First-principles data

Within PET-OMAD-S (machine-learned potential), ZrSc2Pt3Hg3 [Amm2] is found to have a Hill-averaged shear modulus G_H of 33.88 GPa, a Hill-averaged Young's modulus of 93.30 GPa, a Poisson's ratio (Hill) of 0.377, an aggregate compressional wave velocity V_P of 3.560 km s⁻¹, a shear sound speed (polycrystalline) of 1.581 km s⁻¹ and a Debye temperature from elastic constants of 200.4 K.
Within rev-vdW-DF2, CaAgTeCl [R-3m] is found to have a directionally averaged hole effective mass (harmonic mean) of 0.508 m₀.
ordered Zn0.25Cd0.75Se0.25Te0.75 [R3m] was studied in BLYP (remark: doubtful: the gap is so narrow that the bands may be inverted), where its directionally averaged hole effective mass (harmonic mean) equals 0.113 m₀.
Within HSE06 hybrid DFT, Pb2GaNbO6 [Fm-3m] is found to have a computed lowest direct band-gap energy E_dir of 3.811 eV and a directionally averaged hole effective mass (harmonic mean) of 0.453 m₀.
SrLa2SnO6 [R3] (R3 configuration, 40% heteroatomic pairs) was studied in HSE06 hybrid DFT (remark: doubtful: a label or description may not fit the structure that was computed), where its computed energy gap equals 5.1 eV.
Within HSE06 hybrid DFT, Cs5AuO2Te [P4/mmm] (+0.75% axial strain in the [001] direction) is found to have a R at 589 nm of 10.60 %, a refractive index at 589 nm of 1.966, a k at 589 nm of 0.000, a refractive index at 193 nm of 1.472 and a k at 193 nm of 0.562.
CuFeP2 [P21/m] was studied in PET-OMat-S (machine-learned potential), where its bulk elastic modulus equals 136 GPa.
fluorite-type LaH2 was studied in HSE06 hybrid DFT, where its computed energy gap equals 0.0 eV. Experimentally, it has a band gap of 0 eV (a metal, no gap).
Within AM05, La2CrAlO6 [P4/mmm] (at the lattice parameters of Ac2CrAlO6) is found to have a maximum local spin moment of 2.645 μB.
Within r²SCAN+D3(BJ), C20H16Cl4Cu4As4 [P-1] (remark: doubtful: two programs disagree under rVV10) is found to have a directionally averaged hole effective mass (harmonic mean) of 6.790 m₀.
Within DFT (PBEsol), rock-salt NpS (biaxially strained by +2.4% in the (001) plane, cell otherwise fixed) is found to have an average nearest-neighbour interatomic distance of 2.698 Å, a shortest S–X distance (X in the first shell) of 2.698 Å and a longest S bond length in the first coordination shell of 2.762 Å.
Within PET-OMAD-S (machine-learned potential), Pb2SiGe2 [Cm] is found to have a volume of 29 A^3/atom.
Within BEEF-vdW, CuZn4O5 [Immm] (remark: doubtful: it includes the strain energy of another functional's geometry) is found to have an E_f of -1.1 eV atom⁻¹.
CsLi3Ta4O12 [Im-3] was studied in HSE06 hybrid DFT, where its computed lowest direct band-gap energy E_dir equals 3.346 eV.
Within r²SCAN+SOC, IrSi [Pm-3m] is found to have a D(E) averaged from about 0.2 eV below to about 0.2 eV above E_F of 1.123 states/eV per atom.
FeIn [P6/mmm] (spins parallel) was studied in WC, where its magnetic moment per atom equals 1.0 μ_B/atom.
2H-NbSe2 was studied in optB88-vdW, where its volume equals 23 A^3/atom. In the lab, it shows a volume of 21.44 Å³/atom (diffraction).
Within r2SCAN meta-GGA, bcc Ag (pressurized to 7.5 GPa) is found to have a volume of 16 A^3/atom. In the lab, Ag (Fm-3m) at ambient pressure shows a volume of 17.06 Å³/atom (diffraction).
Within r²SCAN+D3(BJ), HfTi2S4Se2 [P-3m1] (remark: doubtful: the gap is so narrow that the bands may be crossed or inverted) is found to have a computed energy gap of 0.1 eV.
Within r2SCAN meta-GGA, CoIr3Ge2 [P-6m2] (pressurized to 8 GPa) is found to have a volume of 13 A^3/atom.
AlB4N3As2 [R3m] was studied in PET-MAD-S 1.6 (machine-learned potential), where its volume equals 10 A^3/atom.
ordered Ba0.5Sr0.25Ca0.25Te [P2/m] was studied in DFT-LDA (remark: doubtful), where its CBM effective mass equals 0.30 m₀.
Cr2OSBr2 [Pmmn] was studied in DFT-LDA, where its maximum local spin moment equals 3.267 μB.
Within HSE06 hybrid DFT, high-temperature BaSiO3 (biaxial ε_∥ = -2.4%, (100) plane) is found to have a computed energy gap of 6.5 eV.